Ni on the Zn site (Ni_{Zn}) in MgZnO2 (magnesium zinc oxide) (space group R3m, rhombohedral) (1-in-7 replacement) was studied in DFT-LDA, where its total magnetic moment per cell equals 2.019 Bohr magnetons and its largest on-site spin moment equals 1.497 Bohr magnetons.

Within PBEsol+D3(BJ), the (11-20) face of Cd3SSeTe (space group P3m1, trigonal) (8.8 Å thick film) is found to have an E_vac − E_CBM of 4.35 eV.

In experiments on CaZn2Sb2 (P-3m1), the volume is 25.50 Å³/atom (diffraction). CaZn2Sb2 (calcium zinc antimonide) (space group P-3m1, trigonal) was studied in DFT (PBE), where its volume per atom equals 26.2 A^3/atom.

Within PET-OMAD-S (machine-learned potential), a neutral Ta interstitial in PdTaNbS6 (space group Cm) (27-atom cell, from the pure elements) (remark: doubtful: it includes the strain energy of another functional's geometry) is found to have an energy of formation of -0.83 eV.

Within PBE+D3(BJ), a freestanding sheet of 3R-molybdenum disulfide (space group R3m, rhombohedral) (2-layer-thick film) is found to have a calculated bandgap of 1.19 eV.

Within SevenNet-0 (machine-learned potential), Mg2AgCuAs2 (magnesium silver copper arsenide) (space group P-4m2, tetragonal) is found to have a formation energy from the elements of -0.30 eV atom⁻¹.

Within DFT (PBEsol), Al4Hf3C6 (aluminum hafnium carbide) (space group R-3m, rhombohedral) is found to have an a-axis lattice constant of 3.301 Å and a lattice parameter c of 48.65 Å.

A neutral Mg vacancy (site 3 of 3) in Mg3CdZn4O8 (space group Pm) (32-atom cell) was studied in DFT (PBE), where its average outward breathing displacement of the defect's nearest neighbours equals 0.201 Å and its largest host-atom relaxation distance equals 0.369 Å.

The (11-20) face of GaAlN2 (gallium aluminum nitride) (space group P3m1, trigonal) (9.5 Å thick film) was studied in DFT-LDA, where its ionization potential equals 6.16 eV.

A neutral Ir-on-Cu antisite defect (Ir_{Cu}) (site 1 of 2) in IrRhCu6 intermetallic (space group P-6m2, hexagonal) (24-site supercell) was studied in DFT (r2SCAN), where its average outward breathing displacement of the defect's nearest neighbours equals 0.021 Å and its largest host-atom relaxation distance equals 0.050 Å.

Within EAM (force field), the (0001) surface of hcp Ru (space group P63/mmc) (12.7 Å film) is found to have a surface energy per unit area of 3.03 J m⁻².

A neutral vacancy on the Si sublattice (V_{Si}) (site 4 of 4) in Ti3IrSi4 (titanium iridium silicide) (space group Pm, monoclinic) (32-site supercell) was studied in DFT (PBE), where its density of electronic states g(E) within roughly 0.4 eV on either side of the Fermi level equals 0.621 states/eV per atom.

A neutral N interstitial in Ag (space group Fm-3m) (27-atom cell) was studied in DFT (PBE) (remark: doubtful), where its density of electronic states g(E) within roughly 0.4 eV on either side of the Fermi level equals 0.280 states/eV per atom.

The (11-20) face of Zn2STe (space group P3m1, trigonal) (6.1 Å thick film) was studied in DFT (PBEsol), where its surface energy per unit area equals 0.28 J m⁻².

The (10-10) face of Pb2SnSeTe2 (space group P-3m1, trigonal) (7.8 Å thick film) was studied in hybrid DFT (HSE06), where its calculated bandgap equals 1.11 eV.

Within DFT (PBE), NbVO5 (niobium vanadium oxide) (space group Cm, monoclinic) (remark: doubtful: it includes the strain energy of another functional's geometry) is found to have a formation energy from the elements of -2.40 eV atom⁻¹.

Within DFT (PBE), a neutral vacancy on the Te sublattice (V_{Te}) in Cd2TeSe (space group P-4m2, tetragonal) (32-site supercell) is found to have an average outward breathing displacement of the defect's nearest neighbours of -0.116 Å and a largest host-atom relaxation distance of 0.849 Å.

The (001) face of RbLiF2 (rubidium lithium fluoride) (space group C2/c, monoclinic) (11.6 Å thick film) was studied in DFT (PBEsol), where its E_vac − E_CBM equals 0.81 eV.

Within DFT (PBEsol), a (001) film of Fe2NiO3 (about 13 Å thick, with Co for the outermost Fe) is found to have a density of electronic states g(E) within roughly 0.2 eV on either side of the Fermi level of 1.262 states/eV per atom, a DOS spin polarization near EF of -86.65 % and a largest on-site spin moment of 3.720 Bohr magnetons.

Within DFT (r2SCAN), the (010) face of La3SiI5 (space group P-1, triclinic) (8.7 Å thick film) is found to have an ionization potential of 3.97 eV.

Measurements on YTaO4 (P2/c) find an optical gap of 5.1 eV (at an unstated temperature, from absorption and luminescence, on a powder). A neutral Y vacancy in M'-YTaO4 (space group P2/c) (24-atom cell) was studied in PW91, where its calculated widest gap in the density of states around EF equals 3.085 eV and its calculated energy separation between the highest filled and lowest empty states equals 0.000 eV.

Within DFT-LDA, the (100) face of o-hafnium oxide (space group Pca2_1, orthorhombic) (5.3 Å thick film) is found to have an ionization potential of 7.63 eV.

A (110) film of V2CB (about 8 Å thick ({100} on the underlying cubic axes), with Cr for the outermost V) was studied in DFT (PBE) (remark: doubtful), where its largest on-site spin moment equals 0.216 Bohr magnetons.

Within revTPSS, the (110) face of chalcopyrite lithium indium diselenide (space group I-42d, tetragonal) (8.4 Å thick film) (remark: doubtful: it includes the strain energy of another functional's geometry) is found to have a surface energy per unit area of 0.39 J m⁻².